With DFT-HSE06, we obtain for Cd₂ZnSe₃ [I4̄m2] (P = 1.5 GPa) a calculated smallest direct gap of 1.762 eV. In the lab, Cd2ZnSe3 (alloy, P63mc) at ambient pressure shows a band gap of 1.99 eV (295 K, photoluminescence).
Calculations on yttrium niobate (YNbO₄) [P2/c] with DFT-HSE06 yield a formation energy of -3.31 eV/atom.
Calculations on ordered Ge₀.₂₅Si₀.₇₅C [P4̄m2] with DFT-r2SCAN yield a static dielectric constant of 10.0.
Calculations on LaAlSn₂ [P3̄m1] with DFT-PBEsol yield a formation energy of -0.42 eV/atom.
With r²SCAN+rVV10, we obtain for PdNi₂Ge₄ [R3̄m] (ε_biax = +3% in the (0001) plane) a volume of 15.7 Å³/atom.
Calculations on Ba2I3Br [P-4m2] with r²SCAN+D3(BJ) yield a density of 4.540 g/cm³, a mean distance to the nearest neighbour of 3.509 Å, a lattice constant a of 5.750 Å, a lattice constant c of 8.135 Å, a mean distance from I to its 4 nearest neighbours of 3.535 Å and a mean distance from Br to its 4 nearest neighbours of 3.483 Å.
Calculations on NaLi₅Cl₃Br₃ [P1] with WC (remark: doubtful: it includes the strain energy of another functional's geometry) yield a formation energy of -1.77 eV/atom.
Calculations on Sr₄AgAu₃P₂Sb₂ [Imm2] with DFT-r2SCAN yield a formation energy of -0.95 eV/atom.